{"compound": "WP₂O₇", "space_group": "Pa3̄, No. 205", "method": "r2SCAN+U", "net spin moment [μB/atom]": 0.00}
{"compound": "Zr₂Mo₂C₃", "space_group": "C2/m, No. 12", "method": "r2SCAN, for its lowest face", "surface energy [J m⁻²]": 1.89, "WF [eV]": 3.74}
{"compound": "zirconium triselenide(100) surface", "space_group": "P2₁/m, No. 11", "method": "r2SCAN+D4", "ionization potential [eV]": 5.16}
{"compound": "CdIn4P4S", "space_group": "R3m", "method": "r²SCAN", "compression modulus [GPa]": 66}
{"compound": "Fe5Co4", "space_group": "I4/mmm", "system": "dilute Ti solute", "method": "r²SCAN", "solution enthalpy ΔH_sol of titanium [eV]": -0.30, "solution enthalpy ΔH_sol of Ti at the solid solubility limit [eV]": 0.19, "V(cell with one Ti solute) − V(pristine cell) [Å3]": 4.1}
{"compound": "Ba₂Mg₂P₃", "space_group": "C2/m, No. 12", "method": "r2SCAN+rVV10", "elongation ratio of the Wulff shape": 1, "Wulff shape flatness": 1.142, "largest {hkl} Wulff area fraction [%]": 28, "mean specific surface energy of the Wulff polyhedron [J m⁻²]": 0.74, "5 nm particle formation energy [eV per atom]": -0.990, "ECS sphericity": 0.90}
{"compound": "Sc₃Se₂S₂", "space_group": "Cmmm, No. 65", "method": "r²SCAN", "mean specific surface energy of the Wulff polyhedron [J m⁻²]": 0.53, "largest {hkl} Wulff area fraction [%]": 66, "Wulff shape flatness": 1.025, "elongation ratio of the Wulff shape": 1.2, "ECS sphericity": 0.83, "5 nm particle formation energy [eV per atom]": -1.988}
{"compound": "Cu₁₆Zn₇FeSn₈S₃₂", "space_group": "I4̄, No. 82", "method": "r²SCAN", "volume per atom [A^3/atom]": 19.8}
{"compound": "Mg2ZnBN3", "space_group": "P63/mmc", "method": "HSE", "calculated lowest direct bandgap [eV]": 2.08}
{"compound": "Ba2DyV3O11", "space_group": "P21/c", "method": "r²SCAN", "formation energy per atom [eV per atom]": -3.13}
{"compound": "calcite CaCO3", "space_group": "R-3c", "measured": "bulk modulus 67 GPa (powder, synchrotron X-ray diffraction to 1.75 GPa)", "method": "r2SCAN+rVV10", "compression modulus [GPa]": 87}
{"compound": "Tl₂Cu₂Hf₃Se₈", "space_group": "C2/m, No. 12", "method": "r2SCAN+rVV10", "calculated density [g/cm3]": 7.86, "energy above the convex hull of competing phases [meV/atom]": -1, "E_coh per atom [eV per atom]": 4.75}
{"compound": "cuspidine-type La₄Ga₂O₉", "method": "G0W0 from r2SCAN (with r2SCAN's spin-orbit coupling added)", "calculated minimum direct band gap (G0W0+SOC) [eV]": 5.80, "calculated G₀W₀+SOC gap difference Eg(direct) − Eg(fundamental) [eV]": 0.00}
{"compound": "orthorhombic magnesium silicon nitride(010) surface", "method": "the study of adsorption in HSE06 (starting from r2SCAN's structures)", "HSE06 ΔE_ads(O) [eV]": 1.65, "HSE06 adsorption energy of O relative to that of S [eV]": 1.977}
{"compound": "Au2SbS2", "space_group": "C2/m", "method": "r2SCAN+rVV10", "formation energy per atom [eV per atom]": -0.14}
{"compound": "La₂IrGe(101̄) surface", "space_group": "P2₁/m, No. 11", "method": "r²SCAN", "E_vac − EF [eV]": 2.48}